DFT results

HSE gives orthorhombic ordered Cd₀.₅Mg₀.₅Se in Pmc2₁ (remark: without LO-TO splitting) a top optical phonon of 285 cm-1.

r²SCAN predicts that triclinic AsBr₃CdCl₃Rb in P1 (with the lattice vectors of RbCdSbBr₃Cl₃) (remark: without LO-TO splitting) has a top optical phonon of 224 cm-1.

GGA-PBEsol gives cristobalite-type AsBO₄ ((110) plane strained biaxially by +2.4%) (remark: without LO-TO splitting) a top optical phonon of 940 cm-1.

PBE0 predicts that tetragonal LuO₈Si₂Ta in I-4 has a calculated smallest direct gap of 5.949 eV.

In experiments on As2GeZn (I-42d), the volume is 22.40 Å³/atom (diffraction). HSE gives chalcopyrite As₂GeZn a volume of 22.8 Å³/atom.

r²SCAN+SOC predicts that trigonal AlCuPt in P-3m1 has a volume of 13.6 Å³/atom.

r²SCAN predicts that tetragonal Ag₅Ti in P4/mmm (remark: doubtful: a missing or small moment may come from starting with too little spin, or none) has a density of states within about 0.2 eV of the Fermi level of 0.673 states/eV per atom, a Drude plasma energy (mean over directions) of 5.321 eV, a Drude plasma energy (in the basal plane) of 5.666 eV, a Drude plasma energy (along c) of 4.553 eV, a resistivity times mean free path, ρλ (mean over directions) of 10.24 10⁻¹⁶ Ω m² and a resistivity times mean free path, ρλ (in the basal plane) of 8.917 10⁻¹⁶ Ω m².

r²SCAN predicts that orthorhombic MnO₃Sr₂ in Immm has a volume of 14.7 Å³/atom.

r²SCAN+SOC predicts that Na3H2F in Immm (at 1.5 GPa) has a calculated band gap of 4.46 eV.

HSE gives Cu2HgPbS2Te2 in Fmm2 an energy of formation of -0.21 eV/atom.

r²SCAN predicts that tetragonal AlAuSe₂ in I-42d has a mean electron mass of 0.09 m_e.

r²SCAN predicts that tetragonal AgNb₂Ta₃ in P4/mmm has a volume of 17.9 Å³/atom.